DFT results

[r2SCAN] ilmenite-type MgSnO3 in R-3 (remark: without LO-TO splitting): highest optical phonon frequency at Γ = 640 cm-1
[PET-OMat-S (machine-learned potential)] ZrVSiGe in Pmm2, No. 25 (remark: without LO-TO splitting): highest optical phonon frequency at Γ = 360 cm-1
[PBE] Cs2BrI in P4/mmm (remark: without LO-TO splitting): highest optical phonon frequency at Γ = 73 cm-1
[LDA] CdZnTe2 in R3m, +1% biaxial strain in the (0001) plane (remark: without LO-TO splitting): highest optical phonon frequency at Γ = 183 cm-1
[PBE+D3(BJ)] InGaSeTe in P-6m2, No. 187, uniaxially strained by +2.4% along [11-20] (remark: without LO-TO splitting): highest optical phonon frequency at Γ = 272 cm-1
[PBEsol] Ni2Zn2SbAs in P4mm, No. 99 (remark: without LO-TO splitting): highest optical phonon frequency at Γ = 234 cm-1
[PBE] Cd2HgS2Se in P3m1, -0.8% biaxial strain in the (0001) plane (remark: without LO-TO splitting): highest optical phonon frequency at Γ = 270 cm-1
[PET-OMat-S (machine-learned potential)] NbSi4C5 in I-4m2, No. 119 (remark: without LO-TO splitting): highest optical phonon frequency at Γ = 843 cm-1
[PBEsol] CsCl-type ScRu, biaxially strained by +2% in the (111) plane (remark: without LO-TO splitting): highest optical phonon frequency at Γ = 226 cm-1
[PBEsol] beryllium carbide in Fm-3m, No. 225 (remark: without LO-TO splitting): highest optical phonon frequency at Γ = 705 cm-1
[PBE] hafnium diselenide, 2D sheet, εyy = +2.4%, other strain components zero, y in-plane and ⊥ shortest lattice vector (remark: without LO-TO splitting): highest optical phonon frequency at Γ = 217 cm-1
[PBEsol] Ru3Cu in Pmm2, No. 25 (remark: without LO-TO splitting): highest optical phonon frequency at Γ = 258 cm-1
[SevenNet-0 (machine-learned potential)] InAsOF5 in C2/m, No. 12 (remark: without LO-TO splitting): highest optical phonon frequency at Γ = 729 cm-1
[PBE] Sc3In2N5 in R-3m, No. 166, biaxially strained by -0.75% in the (0001) plane (remark: without LO-TO splitting): highest optical phonon frequency at Γ = 614 cm-1
[PBEsol] AlN in Fm-3m, -1% biaxial strain in the (111) plane (remark: without LO-TO splitting): highest optical phonon frequency at Γ = 489 cm-1; vs expt.: AlN (F-43m): highest zone-centre phonon 646 cm⁻¹ (film, infrared spectroscopic ellipsometry)
[PBE] silica in P6_322, No. 182, at a pressure of 4 GPa (remark: without LO-TO splitting): highest optical phonon frequency at Γ = 1274 cm-1; vs expt.: SiO2 (rutile (stishovite), P42/mnm) at ambient pressure: highest zone-centre phonon 967 cm⁻¹ (Raman scattering)